Calculated properties

Q: What does hybrid DFT (HSE06) give for the copper niobium oxide CuNb3O8 [#63]?
A: The computed minimum vertical gap between the valence and conduction bands is 2.62 eV and the computed band gap including spin-orbit coupling is 2.06 eV.
Experiment gives CuNb3O8 (P21/c) a smallest direct gap of 1.45 eV (powder, optical absorption edge) and a band gap of 1.3 eV (300 K).

Q: What does DFT (r2SCAN) give for the (101) surface of Ba2SrSiO5 [I4/mcm]?
A: The ionisation energy is 4.15 eV.

Q: What does DFT (r2SCAN) give for Co3NiPd2 [Pm]?
A: The calculated density is 10.12 g/cm³, the energy above the convex hull of competing phases is 69 meV/atom, the energy of cohesion is 4.46 eV per atom and the electronic DOS g(E_F) is 0.62 per eV per atom.

Task: estimate the a learned potential, on a structure that the potential relaxed and DFT didn't result for LiWMoAl2B2 [#63].
Answer: volume of the MLFF-optimized structure without DFT optimization 11.95 Å³ per atom, MLIP formation energy (MLIP-relaxed structure, no DFT relaxation) -0.305 eV per atom and MLP-predicted formation energy with respect to competing phases for a structure relaxed by the MLP only, without DFT 41 meV/atom

Q: What does r2SCAN+rVV10 give for the (20-21) surface of Al4SiC4 [P63mc] (remark: may be polar)?
A: The γ_surf is 2.26 J/m^2.

Q: What does PBE0 give for the thallium protactinium fluoride Tl3PaF8 [#140]?
A: The computed minimum vertical gap between the valence and conduction bands is 5.41 eV and the calculated density is 6.99 g/cm³.

Task: estimate the DFT (r2SCAN) result for the (101) surface of AgCuZnSiS4 [I-4].
Answer: γ_surf 0.49 J/m^2

Task: estimate the the study of doping limits (r2SCAN+rVV10, against HSE06's band edges) result for Sn4GeO5 [#85].
Answer: E_pin(p-type) − E_VBM -0.20 eV and n-type Fermi-level pinning position below the conduction band edge -0.15 eV